Calculated properties

Ga4As3P in #215, start: r²SCAN
functional: GW (G0W0@r²SCAN)
theoretical band gap: 1.8 eV
expt.: Ga4As3P (alloy, F-43m): band gap = 1.72 eV (film, photoluminescence)

CuPt-ordered InGaP2 in R3m
functional: r2SCAN
theoretical band gap: 1.1 eV
expt.: band gap = 1.8 eV (CuPt-ordered, 298 K, spontaneously ordered sample, approximate value)